Computed values

crystal, symmetry, system, experiment, theory, result
Ti₄Ca₂SrBaO₁₂, No. 139, -, -, DFT (PBE), lattice constant a 5.562 Å; lattice constant c 15.71 Å; density 4.705 g/cm³; mean distance to the nearest neighbour 2.108 Å; shortest distance from Ti to its first shell of neighbours 1.919 Å; longest distance from Ti to its first shell of neighbours 2.008 Å
AlGaLi₂O₄, No. 12, +3% biaxial strain in the (001) plane, -, DFT (PBE), lattice constant a 10.08 Å; lattice constant b 2.966 Å; lattice constant c 4.949 Å; density 4.008 g/cm³; mean distance to the nearest neighbour 1.977 Å; shortest distance from O to its first shell of neighbours 1.919 Å
Ta2V3Cu, P63/mmc, -, -, DFT (PBE), lattice constant a 4.945 Å; lattice constant c 8.393 Å
Sn₂AlLiP₄, No. 82, -, -, DFT (PBE), lattice constant a 5.707 Å; lattice constant c 11.53 Å; density 3.494 g/cm³; mean distance to the nearest neighbour 2.442 Å; shortest distance from Al to its first shell of neighbours 2.403 Å; longest distance from Al to its first shell of neighbours 2.403 Å
MoSTe, No. 164, -1.5% biaxial strain in the (0001) plane, -, PBE+D3(BJ), lattice constant a 3.269 Å; lattice constant c 13.01 Å; density 7.048 g/cm³; mean distance to the nearest neighbour 2.506 Å; shortest distance from S to its first shell of neighbours 2.407 Å; longest distance from S to its first shell of neighbours 2.407 Å
simple cubic elemental antimony, -, at 6 GPa, "Sb (Pm-3m) at ambient pressure: a = 3.16 Å (diffraction); Sb (alpha (grey), rhombohedral, R-3m) at ambient pressure: density = 6.68 g/cm³ (298 K)", r2SCAN meta-GGA, lattice constant a 3.003 Å; density 7.466 g/cm³; mean distance to the nearest neighbour 3.003 Å; shortest distance from Sb to its first shell of neighbours 3.003 Å; longest distance from Sb to its first shell of neighbours 3.003 Å; change in volume -7.949 %
NiPtFe₂, No. 25, -1% biaxial strain in the (010) plane, -, DFT (PBEsol), lattice constant a 2.579 Å; lattice constant b 4.205 Å; lattice constant c 4.433 Å; density 12.62 g/cm³; mean distance to the nearest neighbour 2.519 Å; shortest distance from Fe to its first shell of neighbours 2.488 Å
ordered Ga₀.₅Al₀.₅N, No. 6, -, -, DFT (PBEsol), lattice constant a 7.455 Å; lattice constant b 3.147 Å; lattice constant c 7.457 Å; density 4.746 g/cm³; mean distance to the nearest neighbour 1.908 Å; β of the conventional cell 93.84 °
Pb₂ScSbO₆, No. 123, at 2 GPa, -, DFT (PBE), lattice constant a 5.758 Å; lattice constant c 4.100 Å; density 8.271 g/cm³; mean distance to the nearest neighbour 2.173 Å; shortest distance from Sb to its first shell of neighbours 1.963 Å; longest distance from Sb to its first shell of neighbours 2.050 Å
wurtzite aluminum monophosphide, -, +1% uniaxial strain along [1-100], "unstrained AlP (cubic, F-43m): density = 2.4 g/cm³ (300 K)", DFT (PBEsol), lattice constant a 3.887 Å; lattice constant c 6.328 Å; density 2.341 g/cm³; mean distance to the nearest neighbour 2.369 Å; shortest distance from Al to its first shell of neighbours 2.369 Å; longest distance from Al to its first shell of neighbours 2.377 Å
TaNbV2O10, P4, +2.4% uniaxial strain along [001], -, DFT (PBEsol), lattice constant a 6.763 Å; lattice constant c 4.098 Å; density 4.746 g/cm³; mean distance to the nearest neighbour 1.734 Å; shortest distance from Ta to its first shell of neighbours 1.818 Å; longest distance from Ta to its first shell of neighbours 2.280 Å
CuCo₂, No. 140, -, -, DFT (PBEsol), lattice constant a 5.525 Å; lattice constant c 4.487 Å; density 8.796 g/cm³; mean distance to the nearest neighbour 2.228 Å
FeCs₂S₂O₈, No. 166, -, -, PBE+U, lattice constant a 5.485 Å; lattice constant c 25.49 Å
Co₂Ho₉P₄, No. 127, -, -, DFT (PBE), lattice constant a 12.83 Å; lattice constant c 3.942 Å
GaIn₂AlO₆, No. 146, -, -, DFT (PBEsol), lattice constant a 5.209 Å; lattice constant c 13.59 Å; density 6.588 g/cm³; mean distance to the nearest neighbour 1.958 Å
Bi₄Pt₄Y₃La, No. 8, -, -, DFT (PBEsol), lattice constant a 15.72 Å; lattice constant b 4.741 Å; lattice constant c 8.211 Å; density 11.14 g/cm³; mean distance to the nearest neighbour 2.865 Å; β of the conventional cell 100.0 °
ordered Sn₀.₂Si₀.₈C, No. 160, +1.5% biaxial strain in the (0001) plane, -, DFT (PBEsol), lattice constant a 3.221 Å; lattice constant c 39.07 Å; density 4.131 g/cm³; mean distance to the nearest neighbour 1.908 Å; shortest distance from Si to its first shell of neighbours 1.855 Å; longest distance from Si to its first shell of neighbours 1.958 Å
zinc blende cadmium(II) selenide, -, -, "a = 6.05 Å (sphalerite, 298 K), density = 5.74 g/cm³ (zincblende, 300 K)", DFT (PBEsol), lattice constant a 6.089 Å; density 5.630 g/cm³; mean distance to the nearest neighbour 2.637 Å; shortest distance from Se to its first shell of neighbours 2.637 Å; longest distance from Se to its first shell of neighbours 2.637 Å
wurtzite ZnTe, P63mc, -, "a = 4.31, c = 7.09 Å (hexagonal high-temperature form, high-temperature form, above 430 C); ZnTe (cubic, F-43m): density = 5.72 g/cm³ (298 K)", DFT (PBE), lattice constant a 4.360 Å; lattice constant c 7.174 Å; density 5.426 g/cm³; mean distance to the nearest neighbour 2.675 Å; shortest distance from Zn to its first shell of neighbours 2.675 Å; longest distance from Zn to its first shell of neighbours 2.682 Å
Co₆Tm₂Ge₃, No. 189, -, -, DFT (PBE), lattice constant a 6.870 Å; lattice constant c 3.999 Å
FeCdMg₂O₄, No. 123, at 5 GPa, -, DFT (PBEsol), lattice constant a 3.952 Å; lattice constant c 5.706 Å; density 5.234 g/cm³; mean distance to the nearest neighbour 2.091 Å; shortest distance from Mg to its first shell of neighbours 2.437 Å; longest distance from Mg to its first shell of neighbours 2.437 Å
GeSi₂N₄, No. 9, -3% uniaxial strain along [001], -, DFT (PBEsol), lattice constant a 6.491 Å; lattice constant b 9.394 Å; lattice constant c 5.516 Å; density 4.402 g/cm³; mean distance to the nearest neighbour 1.741 Å; shortest distance from N to its first shell of neighbours 1.716 Å
orthorhombic copper germanium selenide, No. 44, +1% biaxial strain in the (001) plane, "Cu2GeSe3 (Imm2): a = 5.589, c = 5.485 Å (298 K, on the paper's own axes); unstrained Cu2GeSe3 (Imm2): density = 5.57 g/cm³", r2SCAN meta-GGA, lattice constant a 4.026 Å; lattice constant b 11.85 Å; lattice constant c 5.470 Å; density 5.559 g/cm³; mean distance to the nearest neighbour 2.393 Å; shortest distance from Se to its first shell of neighbours 2.382 Å
silicon(IV) oxide, No. 33, -, SiO2 (phase not stated): density = 2.65 g/cm³ (crystalline), DFT (PBEsol), lattice constant a 5.092 Å; lattice constant b 7.042 Å; lattice constant c 5.039 Å; density 2.208 g/cm³; mean distance to the nearest neighbour 1.619 Å; shortest distance from O to its first shell of neighbours 1.618 Å